DFT results

Compound & Space group & Case & Method & Remark & Result & experimental value \\
\hline
La4AlSbSe2 & P2/m & - & DFT (PBEsol) & without LO-TO splitting & highest optical phonon frequency at Γ 234 cm^-1 & - \\
TaRu$_3$ & Pmm2, no. 25 & - & LDA (VWN) & - & mean density of states in a window of roughly ±0.2 eV centred on E$_F$ 0.969 states/eV per atom; ⟨v$_F$⟩ 3.727 10⁵ m/s & - \\
C$_{18}$H$_{14}$O$_2$Se$_2$ & P$\bar{1}$, no. 2 & - & DFT-LDA & doubtful & effective mass of electrons 1.29 m_e & - \\
Ru5CoNi & R3m & - & PET-OMat-S (machine-learned potential) & - & single-crystal elastic constant C44 120.4 GPa; ν$_H$ 0.267; isotropic aggregate V$_P$ 6.235 km s⁻¹; isotropic aggregate V$_S$ 3.517 km s⁻¹; Debye temperature Θ$_D$ from the average sound velocity 493.6 K & - \\
KAlTe$_2$ & P4$_2$/m, no. 84 & - & mBJ & - & m$_h$* (harmonic average over directions) 1.152 m_e & - \\
LiTlO & Pmmn, no. 59 & - & B3LYP & - & calculated E$_g$^dir 2.121 eV & - \\
Pd$_3$S & Cmcm, no. 63 & (010) plane strained biaxially by +1% & r2SCAN meta-GGA & - & longest Pd bond length in the first coordination shell 2.412 Å; strain component in the direction normal to (010) -0.928 % & - \\
ScGe$_3$O$_6$H$_3$ & R3m, no. 160 & - & PET-OMAD-S (machine-learned potential) & - & V/N 13.3 A^3/atom & - \\
Sr$_2$RhAl & R3m, no. 160 & - & r2SCAN meta-GGA & - & formation energy -0.47 eV/atom & - \\
C28H20N2O2S2 & P21/c & at 2 GPa & rVV10 & - & V/N 8.9 A^3/atom & C28H20N2O2S2 (P21/c) at ambient pressure: volume = 10.08 Å³/atom (123 K, diffraction) \\
PdPtCu$_2$O$_4$ & P2/m, no. 10 & - & BEEF-vdW & - & spectral reflectance at 589 nm 60.67 %; refractive index at 589 nm 1.223; k at 589 nm 2.738; refractive index at 193 nm 0.920; k at 193 nm 1.109 & - \\
Fe3CoMnNi & P4mm & - & DFT (PBEsol) & - & net magnetization 1.81 μB/atom & - \\
Ba$_3$SrPd$_4$Te$_4$ & C2, no. 5 & - & r2SCAN meta-GGA & - & effective mass of electrons 0.19 m_e & - \\
V4SnC2Se & P-6m2 & - & rMS-RPBEl & - & mean density of states in a window of roughly ±0.2 eV centred on E$_F$ 0.714 states/eV per atom & - \\
HfAgZn$_2$ & Fm$\bar{3}$m, no. 225 & at the lattice parameters of LaAgZn$_2$ & HSE12 & - & mean density of states in a window of roughly ±0.2 eV centred on E$_F$ 0.420 states/eV per atom; ⟨v$_F$⟩ 6.305 10⁵ m/s; isotropic shear modulus μ (Hill approximation) 12.22 GPa; polycrystalline Young's modulus (Hill) 31.57 GPa; single-crystal elastic constant C11 32.40 GPa; single-crystal elastic constant C12 21.76 GPa & - \\
YTiTa$_2$O$_8$ & I$\bar{4}$, no. 82 & - & MACE-MPA-0 (machine-learned potential) & - & formation energy -3.14 eV/atom & - \\